DFT results

CrPtO₂ (space group C2/m) / GGA-PBEsol / volume 11 Å3/atom
La₂FeAlO₆ (space group Fm-3m) / PBE+U / magnetic moment 0.5 μ_B/atom
ZnSiN₂ (space group R-3m) / GGA-PBE / harmonic average of the effective mass of holes over crystal directions 0.677 m_0
MgVAsO₆ (space group Cm), at p = 1.5 GPa / GGA-PBEsol / volume 11 Å3/atom
Mg14SnSb (space group Amm2), -2.4% biaxial strain in the (001) plane / PET-MAD-S 1.6 (machine-learned potential) (remark: doubtful: it relaxed to a cell whose proportions differ from the given one's by over 8%) / volume 22 Å3/atom
InGa3SeS3 (space group P3m1) / PBE+D3(BJ) (remark: without LO-TO splitting) / highest phonon wavenumber at q = 0 (without LO–TO splitting) 336 1/cm
TiS₂ (space group P-3m1), under biaxial strain of +3% in the (0001) plane, other dimensions fixed / GFN1-xTB (tight binding) (remark: doubtful: it relaxed to a cell whose proportions differ from the given one's by over 8%) / electronic density of states near the Fermi level (within about 0.2 eV) 0.436 states/eV per atom / mean magnitude of the group velocity on the Fermi surface 0.960 10⁵ m/s / strain energy per atom 13.32 meV atom⁻¹ / avg. in-plane stress (+ = tension) 3.663 GPa
ZrSe₃ (space group P2₁/m), +2% strain along the [010] axis, no transverse cell relaxation / r2SCAN+D3(BJ) / average distance from each atom to its closest neighbor 2.545 angstrom / distance from selenium to the closest atom in its first coordination shell 2.343 angstrom / maximum distance from Se to its first-shell neighbors 2.887 angstrom
GeSi₃C₄ (space group Cm) / GGA-PBE / harmonic average of the effective mass of holes over crystal directions 0.659 m_0
Zn2GeSiN4 (space group P21), -3% uniaxial strain along [100], other dimensions held / GGA-PBE / average distance from each atom to its closest neighbor 1.840 angstrom / distance from germanium to the closest atom in its first coordination shell 1.847 angstrom / maximum distance from Ge to its first-shell neighbors 1.861 angstrom
Cu2Sc2S3Se (space group C2), -3% uniaxial strain along [100], other dimensions held / GGA-PBEsol / calculated E_g (direct) 1.244 eV
Sr₂ZrSnO₆ (space group I4/m) / LDA (remark: doubtful) / harmonic average of the effective mass of holes over crystal directions 2.348 m_0
Ge₃Si₃N₈ (space group C2), under uniaxial strain of +2.4% in the [001] direction / HSE06@PBE / calculated E_g (direct) 4.811 eV
AuAg₂Bi₂ (space group Cmce), at p = 0.5 GPa / r²SCAN / volume 23 Å3/atom
beta-NiAl, under biaxial strain of +1.6% in the (110) plane, other dimensions fixed / GGA-PBEsol / calculated VBM–CBM gap 0.0 eV; vs experimental value: unstrained NiAl (CsCl structure, Pm-3m): band gap 0 eV (metallic, no gap)
SnSiO₄ (space group Cmmm), -1% (001) biaxial strain / rigid-ion Morse (force field) / volume 10 Å3/atom
zinc-blende GaP / GLLB-SC / effective mass of electrons 0.32 m_0; vs experimental value: electron mass 0.35 m_e (zincblende)
RuCS (space group Pmn2₁), -2.4% (100) biaxial strain / GGA-PBE / maximum distance from S to its first-shell neighbors 1.737 angstrom / out-of-plane strain ε_⊥ for the (100) orientation 1.808 %
Zn₂SSe (space group P-4m2) / Stillinger-Weber (force field) / compression modulus 84 GPa
W₃TaSe₅Te₃ (space group Pm) / r²SCAN (remark: doubtful: it includes the strain energy of another functional's geometry) / ΔH_f -0.5 eV per atom
Ti₂Hf₃Nb₂C₇ (space group Imm2), at p = 20 GPa / GGA-PBEsol / cell parameter a 3.100 angstrom / b lattice parameter 4.388 angstrom / c lattice constant 21.65 angstrom / ρ_calc 10.16 g/cc / average distance from each atom to its closest neighbor 2.165 angstrom / distance from titanium to the closest atom in its first coordination shell 2.113 angstrom
BiNiO₃ (space group R3c) / GGA-PBE (remark: without LO-TO splitting) / highest phonon wavenumber at q = 0 (without LO–TO splitting) 472 1/cm
Mg₂CdZnO₄ (space group P4/mmm), +2% (110) biaxial strain / GGA-PBEsol / lowest optical phonon frequency at Γ (imaginary shown as negative) 84.20 1/cm
w-BN (space group P6₃mc), -3% (10-10) biaxial strain / GGA-PBEsol / calculated E_g (direct) 7.698 eV; vs experimental value: BN (hexagonal (layered), P63/mmc): smallest direct gap 6.42 eV (film, 300 K, photocurrent excitation spectroscopy)